Within r2SCAN+rVV10, Sr2GaO3Br (space group P4/nmm) (pressure: 9 GPa) is found to have a computed energy band gap of 3.43 eV. Sn2PbS3 (space group I4/mmm) was studied in r2SCAN+rVV10, where its computed energy band gap equals 0.00 eV. Within vdW-DF-C09, Na2H16SO12 (space group P-1) (+0.75% biaxial strain in the (001) plane) is found to have an electron effective mass of 0.53 m_e. B2 TiPd (pressure: 7.5 GPa) was studied in DFT-HSE06, where its average DOS within approximately ±0.2 eV of the Fermi level equals 0.865 states/eV per atom and its average Fermi velocity equals 5.537 10⁵ m/s. Within DFT-HSE06, EuFCl (space group P4/nmm) (uniaxial [001] strain of +2%, laterally clamped) is found to have a net magnetization of 2.33 Bohr magnetons per atom. URh2Si2 (space group I4/mmm) was studied in DFT-HSE06, where its ΔE_f equals -1.24 eV/atom. Within DFT-r2SCAN, LuAgSi (space group P-62m) (+3.38% shear deformation between [1-100] and [11-20]) is found to have a computed energy band gap of 0.00 eV. Within EAM (force field), PtCu6 (space group R-3) is found to have a mean atomic volume of 11.7 Å³/atom. Within DFT-PBEsol, Ga2O3 (space group Pbca) is found to have a mean atomic volume of 9.6 Å³/atom. In experiments on Ga2O3 (C2/m), the volume is 10.44 Å³/atom (273 K, diffraction). InTlF6 (space group R-3) (on the lattice of InRhF6) was studied in DFT-HSE06, where its computed energy band gap equals 4.89 eV. MnPtCu2 (space group P4/mmm) (pressure: 7.5 GPa) was studied in DFT-HSE06, where its average DOS within approximately ±0.2 eV of the Fermi level equals 0.154 states/eV per atom, its spin polarisation of the electronic states near the Fermi level equals -7.35 % and its maximum spin magnetic moment on a single atom equals 4.298 μ_B. HgMg7S6Se2 (space group P3m1) was studied in SOGGA11-X, where its computed energy band gap equals 4.28 eV. Within optPBE-vdW, Ga4NP2As (space group P3m1) is found to have an average DOS within approximately ±0.2 eV of the Fermi level of 0.068 states/eV per atom. Ba2CaRuSe6 (space group I4/m) (biaxially strained by +1.2% in the (001) plane) was studied in DFT-r2SCAN, where its mean atomic volume equals 28.2 Å³/atom. Within DFT-PBEsol, NbCo4Ag5 (space group P4/mmm) is found to have a ΔE_f of 0.42 eV/atom. Ca2ZnSb2 (space group C2/m) was studied in SevenNet-l3i5 (machine-learned potential), where its bulk modulus B equals 36 GPa. W2Mo2STe7 (space group P3m1) was studied in r2SCAN+rVV10, where its a-axis lattice constant equals 3.493 Å, its c equals 28.06 Å, its crystal density equals 8.315 g/cm^3 and its mean nearest-neighbor separation equals 2.676 Å. Ta3MoC4 (space group I4/mmm) was studied in DFT-PBEsol, where its min. optical phonon freq. at Γ (imag. as negative) equals 145.3 1/cm. Zr2CoNiSb2 (space group P-4m2) was studied in MACE-MPA-0 (machine-learned potential), where its min. optical phonon freq. at Γ (imag. as negative) equals 111.0 1/cm. Within BEEF-vdW, Rb2PbSb2 (space group Ibam) is found to have a ΔE_f of -0.27 eV/atom. Sr2Ti2Sb2OF2 (space group I4/mmm) ((001) biaxial strain, ε_∥ = +2.25%, ε_⊥ = 0) was studied in DFT-r2SCAN, where its computed energy band gap equals 0.00 eV. Within MS-B86bl, BaP2O4H4 (space group Ccce) is found to have an electron effective mass of 0.74 m_e. Within MS2, Sc5RhPt4 (space group P4/mmm) is found to have an average DOS within approximately ±0.2 eV of the Fermi level of 0.512 states/eV per atom. Within PET-OMat-S (machine-learned potential), V3Mn2ReCo3Pt3 (space group P-1) (biaxially strained by -0.75% in the (100) plane) is found to have an energy relative to the unstrained structure of 1.560 meV atom⁻¹ and an average in-plane normal stress (+ tensile, − compressive) of -2.914 GPa. As3N5 (space group C2/c) (pressure: 20 GPa) was studied in vdW-DF3-opt1, where its hole effective mass m_h* harmonically averaged over directions equals 0.907 m_e. A-type yttria (-3% [11-20] uniaxial strain) was studied in DFT (LDA), where its electron effective mass equals 0.80 m_e. BaPdCuGa (space group R3m) was studied in DFT-r2SCAN, where its bulk modulus B equals 57 GPa. C5H8NO3PS (space group P2_1/c) (pressure: 1.5 GPa) was studied in rVV10 (remark: doubtful: two programs disagree under rVV10), where its electron effective mass equals 6.71 m_e. Within DFT-PBEsol, Ge7Si2C (space group R3m) (at 6 GPa) is found to have a computed energy band gap of 0.00 eV. Sr2NiTaO6 (space group Fm-3m) (ferromagnetic) was studied in optB88-vdW, where its net magnetization equals 0.10 Bohr magnetons per atom. SrTaNO2 (space group P4mm) was studied in DFT-HSE06, where its mean atomic volume equals 13.4 Å³/atom. Within DFT-HSE06, NpSi (space group P2_1/m) ((100) biaxial strain, ε_∥ = +4.5%, ε_⊥ = 0) is found to have a computed energy band gap of 0.00 eV.